crystal & space group & system & method & remark & result & lab value \\
\hline
CaCr$_2$O$_4$ & Pnma, no. 62 & - & r2SCAN+U & - & calculated direct band gap 3.19 eV & - \\
CaAl$_2$SiN$_4$ & P3$_1$21, no. 152 & - & r2SCAN meta-GGA & - & magnetic moment 0.00 Bohr magnetons per atom & - \\
Ti3VO6 & Pc & - & r2SCAN meta-GGA & - & magnetic moment 0.00 Bohr magnetons per atom & - \\
CsYCdSe$_3$ & Cmcm, no. 63 & - & the Wannier-Mott model (on r2SCAN's masses and permittivity) & by the Wannier-Mott model & calculated electron–hole binding energy counted in the optical gap E$_{opt}$ 0.11 eV & - \\
KSr2NF2 & P-3m1 & - & r2SCAN meta-GGA & - & density ρ 3.91 g/cm^3; E$_{compound}$ − E$_{competing}$ phases 6 meV/atom; atomisation energy per atom 4.19 eV/atom & - \\
RbInO2 & Pna21 & - & r2SCAN meta-GGA & - & incompressibility 43 GPa & - \\
CuSiO3 & Pmma & - & r2SCAN+U+rVV10 & - & cell volume per atom 11.2 Å³/atom & CuSiO3 (R-3): volume 15.50 Å³/atom (diffraction) \\
(NO$_2$)$_8$Ag(PF$_6$)$_7$F$_6$ & Cmmm, no. 65 & - & DD-r2SCANH with spin-orbit coupling & - & calculated bandgap 7.26 eV & - \\
Sc$_6$C$_3$Sb$_2$HF & P3m1, no. 156 & - & r2SCAN meta-GGA & - & modulus of rigidity 67 GPa; tensile modulus 168 GPa & - \\
Cu$_{14}$Hg$_6$In$_{14}$BPS$_{34}$ & P1, no. 1 & - & r2SCANh & - & magnetic moment 0.00 Bohr magnetons per atom & - \\
hexagonal Ni$_3$Sn(10-10) slab & - & treated as non-magnetic & r2SCAN meta-GGA & - & E$_{vac}$ − E$_F$ 4.50 eV & - \\
Lu2ZnSe4 & P63mc & - & r2SCAN+rVV10 & - & density ρ 6.82 g/cm^3; E$_{compound}$ − E$_{competing}$ phases 29 meV/atom; atomisation energy per atom 4.80 eV/atom & - \\
AuHf$_8$C$_4$PBr$_7$ & Cm, no. 8 & - & r2SCAN meta-GGA & - & incompressibility 57 GPa & - \\
Ru$_2$ZrAl & P4/mmm, no. 123 & - & r2SCAN meta-GGA & - & modulus of rigidity 93 GPa; tensile modulus 242 GPa & - \\
Na6HgTe3 & I4/mmm & - & r2SCAN+rVV10 & - & incompressibility 23 GPa & - \\
SeO$_2$ & I4/m, no. 87 & - & r2SCAN+rVV10 & - & density ρ 2.87 g/cm^3; E$_{compound}$ − E$_{competing}$ phases 58 meV/atom; atomisation energy per atom 3.49 eV/atom & SeO2 (selenolite, tetragonal, P42/mbc): density 4.161 g/cm³ (299 K, X-ray diffraction) \\
NiCoRh$_4$O$_8$(111) slab & F-43m, no. 216 & - & RPBE & - & RPBE adsorption energy of H -0.58 eV; OH adsorption energy (RPBE) -0.35 eV; relative adsorption energy E$_{ad}$(H) − E$_{ad}$(OH) at the RPBE level -0.23 eV & - \\
AcZrO$_2$N & Pna2$_1$, no. 33 & - & DD-RSH-CAM with spin-orbit coupling & - & calculated energy by which the lowest direct gap exceeds the band gap with the DD-RSH-CAM functional 0.00 eV & - \\
AgBi16Zr15O56 & P1 & - & r2SCAN meta-GGA & - & cell volume per atom 14.8 Å³/atom & - \\
Ba2GaSbO6 & Fm-3m & (110) surface & r2SCAN meta-GGA & - & surface energy 1.21 J/m² & - \\
Ta$_6$B$_4$C$_5$ & P-3m1, no. 164 & - & r2SCAN meta-GGA & - & formation enthalpy -0.49 eV/atom & - \\
beta-GeSe$_2$ & P2$_1$/c, no. 14 & - & r2SCAN+D4 & - & magnetic moment 0.00 Bohr magnetons per atom & - \\
Pd$_3$BeAl$_2$ & Cmmm, no. 65 & - & DFT (PBEsol) & - & magnetic moment 0.00 Bohr magnetons per atom & - \\
Bi$_2$MgO$_4$(110) slab & P4$_2$/mbc, no. 135 & - & r2SCAN meta-GGA & - & surface energy 0.40 J/m² & - \\